Simulation summary

## monoclinic C₂H₆Cd [P2₁/c], 1 GPa
r²SCAN+D3(BJ)-ATM results
remark: doubtful
directionally averaged hole effective mass (harmonic mean): 2.497 m₀

## orthorhombic Cd₃STe₂ [Imm2], biaxial ε_∥ = -2%, (001) plane
SOGGA results
remark: doubtful
directionally averaged hole effective mass (harmonic mean): 0.146 m₀

## cubic germanium monotelluride
rev-vdW-DF2 results
volume per atom: 26.8 Å^3/atom
experiment: volume = 27.27 Å³/atom (diffraction)

## tetragonal SrLa₃Mg₄ [I4₁/amd]
HSE06 results
remark: doubtful: it includes the strain energy of another functional's geometry
E − E(P4/mmm ordering): 1.056 meV/atom

## monoclinic Pb₃ZnSe₃Te [Pm]
PBEsol results
volume per atom: 33.4 Å^3/atom

## tetragonal SbAl₄N₂As₃ [I4̄m2]
MS-PBEl results
volume per atom: 17.9 Å^3/atom

## trigonal MgZn₂O₃ [P3m1], +2.4% uniaxial deformation along [112̄0]
r2SCAN results
unit-cell parameter a: 3.245 Å
lattice parameter c: 15.37 Å
calculated density: 4.732 g/cm3
mean nearest-neighbour (NN) spacing: 1.974 Å
shortest center-to-vertex distance in the Mg coordination polyhedron: 1.962 Å
d_max from Mg to its first coordination shell: 1.985 Å

## tetragonal NiCoSi [P4/nmm], cell parameters taken from RuCoSi
PBEsol results
magnetization M: 0.13 μB per atom

## orthorhombic ordered Y₂Si₀.₅Ge₀.₅Te [Cmmm]
PBEsol results
volume per atom: 26.1 Å^3/atom

## trigonal Ti₂Mn₄Al₃ [P3̄m1]
PBEsol+SOC results
average DOS within approximately ±0.2 eV of the Fermi level: 0.571 states/eV per atom
maximum local spin moment: 1.465 μB
max. abs. orbital moment on a single atom: 0.038 μB

## rhombohedral TmAgTe₂ [R3̄m]
optB86b-vdW+U+SOC results
calculated band gap E_g: 0.00 eV

## orthorhombic CsNpCuS₃ [Cmcm], +3% uniaxial deformation along [010]
PBEsol results
unit-cell parameter a: 3.903 Å
length of lattice vector b: 15.56 Å
lattice parameter c: 10.04 Å
calculated density: 5.770 g/cm3
mean nearest-neighbour (NN) spacing: 2.555 Å
shortest center-to-vertex distance in the S coordination polyhedron: 2.274 Å
experiment: CsNpCuS3 (Cmcm): a = 3.964, b = 15.162, c = 10.203 Å (100 K, diffraction, on the paper's own axes)